First-principles data

| crystal | space group | system | theory | remark | result | experiment |
|---|---|---|---|---|---|---|
| LaNi2P2 | #139 | - | DFT (PBEsol) | - | theoretical E_g 0.00 eV | band gap = 0 eV (metallic, no gap) |
| α-CaAlF5 | C2/c | +4.5% shear strain between [001] and [010] | SevenNet-0 (machine-learned potential) | - | E_strained − E_unstrained 4.412 meV per atom; shear stress 2.308 GPa | - |
| SnGeSi | Imm2 | +0.8% biaxial strain in the (100) plane | GFN1-xTB (tight binding) | - | volume per atom 26.0 Å3/atom | - |
| SbInSe2Te | #160 | - | SevenNet-l3i5+D3(BJ) (machine-learned potential) | - | formation enthalpy -0.31 eV per atom | - |
| KBiPb2O6 | #121 | - | r2SCAN meta-GGA | doubtful | ρ_calc 8.562 g/cc; average nearest-neighbor distance ⟨d_NN⟩ 2.251 angstrom; c-axis lattice parameter 8.602 angstrom | - |
| AuHg | #194 | - | DFT (PBE) | - | frequency of the lowest Γ-point optical mode (negative values denote imaginary frequencies) 62.13 1/cm | - |
| Ni3Sb | #166 | - | DFT (PBE) | - | magnetization M 0.20 μB per atom | - |
| titanium carbide (TiC) | #225 | lattice fixed to that of HfC | PET-OMat-S (machine-learned potential) | - | VRH shear modulus G 92.41 GPa; VRH-averaged elastic modulus E 208.8 GPa; elastic constant C11 160.5 GPa; elastic constant C12 60.81 GPa; elastic constant C44 139.6 GPa; Hill-averaged Poisson ratio 0.130 | unstrained TiC (face centered cubic, Fm-3m): shear modulus = 186 GPa; unstrained TiC (phase not stated): Young's modulus = 450 GPa (fibre, tensile modulus), Poisson's ratio = 0.19 (near-stoichiometric) |
| Ag2CuAl9 | #123 | under biaxial strain of +1.6% in the (001) plane | r2SCAN meta-GGA | - | out-of-plane strain ε_⊥ for the (001) orientation -1.396 % | - |
| ilmenite magnesium metastannate | - | - | DFT (PBE) | - | theoretical E_g 3.07 eV | MgSnO3 (phase not stated): optical gap = 3.38 eV (film, direct allowed, spray-deposited from 1:1 Mg:Sn solution, annealed at 500 C, Tauc plot) |
| BaSrZrTiO6 | #25 | uniaxial strain ∥ [001]: -0.8% | LAK | - | theoretical E_g 2.94 eV | - |
| ordered Rb0.4K0.6Cl | #12 | under biaxial strain of +2.4% in the (010) plane | DFT (PBEsol) | - | longest Rb bond length in the first coordination shell 3.443 angstrom; out-of-plane strain ε_⊥ for the (010) orientation -1.897 % | - |
| CrMoO6 | P21/m | - | rev-vdW-DF2 | - | average electron effective mass 1.62 m_e | - |
| beryllium (Be) | #194 | under biaxial strain of +1.6% in the (0001) plane | r2SCAN meta-GGA | - | electronic DOS in a window of about ±0.2 eV centered on the Fermi energy 0.066 states/eV per atom; average in-plane stress (tensile positive) 5.255 GPa | - |
| MnSe | P63/mmc | - | DFT (PBEsol) | - | frequency of the lowest Γ-point optical mode (negative values denote imaginary frequencies) 98.89 1/cm | - |
| Sn2Mo2S7Se | P3m1 | +0.5% uniaxial strain along [11-20] | PBE+D3(BJ) | - | avg. transverse strain ε_T -0.123 % | - |
| InTaP2O | C2/m | at 12 GPa | DFT (PBE) | doubtful | electronic DOS in a window of about ±0.2 eV centered on the Fermi energy 0.060 states/eV per atom | - |
| ordered W0.25Mo0.75S2 | #187 | - | PBE+D3(BJ) | - | length of lattice vector a 3.149 angstrom; c-axis lattice parameter 24.17 angstrom; ρ_calc 5.824 g/cc; average nearest-neighbor distance ⟨d_NN⟩ 2.401 angstrom; minimum distance from W to its nearest neighbors 2.407 angstrom; longest W bond length in the first coordination shell 2.407 angstrom | - |
| H12CuSnN2O6 | #2 | under biaxial strain of -3% in the (100) plane | rev-vdW-DF2 | - | max. atomic spin moment m_s 0.581 μ_B; E_strained − E_unstrained 5.218 meV per atom; average in-plane stress (tensile positive) -3.336 GPa | - |
| WMo2Si6 | #21 | uniaxial strain ∥ [010]: -4.5% | DFT (PBEsol) | without LO-TO splitting | top zone-centre optical mode 461 1/cm | - |
| zinc oxide (ZnO) | #131 | - | DFT (PBE) | - | average nearest-neighbor distance ⟨d_NN⟩ 2.030 angstrom; length of lattice vector a 3.028 angstrom; c-axis lattice parameter 5.410 angstrom; average of the 4 shortest interatomic distances from the Zn site 2.030 angstrom | - |
| CrB-type CuZr | - | - | DFT (PBE) | - | electronic DOS in a window of about ±0.2 eV centered on the Fermi energy 0.926 states/eV per atom; mean Fermi velocity ⟨v_F⟩ 2.428 10⁵ m/s | - |
| InTiF4 | #215 | - | MACE-MPA-0 (machine-learned potential) | - | volume per atom 22.3 Å3/atom | - |
| B2NP | #160 | under biaxial strain of -2% in the (0001) plane | GFN1-xTB (tight binding) | - | E_strained − E_unstrained 11.18 meV per atom; average in-plane stress (tensile positive) -10.45 GPa | - |
| MoTaSe4 | #187 | - | MS2 | - | electronic DOS in a window of about ±0.2 eV centered on the Fermi energy 0.427 states/eV per atom | - |
| ordered Ga0.875Al0.125Sb | #156 | - | PW91 | doubtful: it includes the strain energy of another functional's geometry | formation enthalpy -0.16 eV per atom | - |
| MgZnO2 | Pmc21 | +1.5% shear strain between [001] and [100] | vdW-DF | - | E_strained − E_unstrained 0.375 meV per atom; shear stress 0.640 GPa | - |
| CsCaI2Br | #47 | under biaxial strain of +1% in the (001) plane | RPBE | - | theoretical minimum direct energy gap 3.759 eV | - |
| HgZnS2 | P63mc | - | r2SCAN meta-GGA | - | length of lattice vector a 3.974 angstrom; c-axis lattice parameter 26.50 angstrom; ρ_calc 6.050 g/cc; average nearest-neighbor distance ⟨d_NN⟩ 2.388 angstrom; minimum distance from S to its nearest neighbors 2.312 angstrom; longest S bond length in the first coordination shell 2.540 angstrom | - |
| LaZrNO2 | #24 | - | SCAN | - | orientationally averaged effective hole mass (harmonic average) 1.262 m_e | - |
| PbBiFeTiO6 | #44 | under biaxial strain of +1% in the (001) plane | PET-OMat-S (machine-learned potential) | - | volume per atom 14.0 Å3/atom | - |
| simple cubic bismuth | - | - | rSCAN | - | volume per atom 34.7 Å3/atom | Bi (R-3m): volume = 35.07 Å³/atom (78 K, diffraction) |